Task: estimate the HSEsol result for TaVCrRu intermetallic in P4mm.
Answer: volume 13.5 Å³ per atom

Q: What does DFT-r2SCAN give for Pd10ZnIn intermetallic in C2/m?
A: The density of states within about 0.4 eV of the Fermi level is 0.989 states/eV per atom.

Task: estimate the DFT-PBEsol result for SrTlAlTeSe3 in Aem2.
Answer: volume 30.1 Å³ per atom

Task: estimate the DFT-HSE06 result for the lanthanum yttrium sulfide La3YS6 in P3m1 (ε_biax = -1% in the (11-20) plane).
Answer: computed band gap 3.03 eV

Task: estimate the r2SCAN+D3(BJ) result for SbInSe2Te in Cm.
Answer: lowest optical phonon at the zone centre (negative if imaginary) 43.06 cm⁻¹

Task: estimate the mTASK result for A15 iron (ε_biax = -1.2% in the (001) plane).
Answer: density of states within about 0.2 eV of the Fermi level 0.699 states/eV per atom, spin polarisation near the Fermi level -67.28 % and largest spin moment on one atom 2.890 μB
Experiment gives unstrained Fe (fcc, Fm-3m) an ordered moment of 0.7 μB (for Fe, metastable fcc phase).

Task: estimate the PBEsol+D3(BJ) result for AlN in F-43m.
Answer: volume 10.4 Å³ per atom
As measured, AlN (P63mc) has a volume of 10.43 Å³/atom (diffraction).

Task: estimate the DFT-r2SCAN result for LiNbO3-type lithium tantalate ([0001] axis strained uniaxially by +3%) (remark: without LO-TO splitting).
Answer: highest zone-center phonon 905 cm⁻¹

Q: What does DFT-HSE06 give for the beryllium gallium aluminum selenide BeGaAlSe4 in I-4 (ε_biax = -0.8% in the (001) plane)?
A: The computed band gap is 2.85 eV.

Q: What does WC give for the copper selenide Cu3Se2 in R32?
A: The density of states within about 0.2 eV of the Fermi level is 0.833 states/eV per atom.

Q: What does DFT-HSE06 give for ScAu4In intermetallic in Cmmm?
A: The formation energy is -0.54 eV per atom.

Task: estimate the Tersoff (force field) result for Ge7Si in Cm (+2.25% shear strain between [100] and [010]) (remark: without LO-TO splitting).
Answer: highest zone-center phonon 423 cm⁻¹

Task: estimate the r2SCAN+D3(BJ)-ATM result for gamma-TiCu in P4/nmm (ε_biax = -1.2% in the (100) plane).
Answer: computed band gap 0.00 eV

Task: estimate the DFT-r2SCAN result for Ga4AlP2Bi3 in R3m.
Answer: density 6.123 g/cm³, mean distance to the nearest neighbour 2.516 Å, lattice constant a 4.229 Å, lattice constant c 52.25 Å and mean distance from the Bi site to its 4 nearest neighbours 2.680 Å

Task: estimate the DFT-HSE06 result for the lanthanum gold oxide LaAuO2 in R-3m (ε_biax = +1% in the (0001) plane).
Answer: lattice constant a 3.909 Å, lattice constant c 17.75 Å, density 7.799 g/cm³, mean distance to the nearest neighbour 2.113 Å, shortest distance from Au to its first shell of neighbours 1.999 Å and longest distance from Au to its first shell of neighbours 1.999 Å

Task: estimate the PET-OMat-S (machine-learned potential) result for NaAsSe3 in C2/m (remark: doubtful: it relaxed to a cell whose proportions differ from the given one's by over 8%).
Answer: lowest optical phonon at the zone centre (negative if imaginary) 25.87 cm⁻¹

Q: What does DFT-PBEsol give for Sn2Si4GeC in Cmm2?
A: The Vickers hardness (empirical estimate) is 6.611 GPa, the longitudinal speed of sound in a polycrystal is 5.688 km/s, the transverse speed of sound in a polycrystal is 3.153 km/s and the elastic Debye temperature is 382.2 K.

Task: estimate the PET-MAD-S 1.6 (machine-learned potential) result for ScZrN in P-6m2 (-1.5% biaxial strain in the (11-20) plane).
Answer: lowest optical phonon at the zone centre (negative if imaginary) 71.65 cm⁻¹

Task: estimate the DD-r2SCANH result for InGeO3 in P-31m.
Answer: computed band gap 3.98 eV

Q: What does DFT-PBEsol give for Al3PAs2 in Imm2?
A: The volume is 22.1 Å³ per atom.

Task: estimate the DFT-r2SCAN result for TlO3Cl in R3m.
Answer: volume 17.1 Å³ per atom

Q: What does PET-OMat-S+D3(BJ) (machine-learned potential) give for Ag2CO3 in P21/m (+1.5% biaxial strain in the (010) plane, other dimensions held)?
A: The lowest optical phonon at the zone centre (negative if imaginary) is 15.65 cm⁻¹.

Q: What does HISS give for the molybdenum niobium nitride MoNb2N3 in P63/mmc?
A: The computed band gap is 0.00 eV.

Q: What does DFT (LDA) give for BaNiIn intermetallic in P-6m2?
A: The computed band gap is 0.00 eV.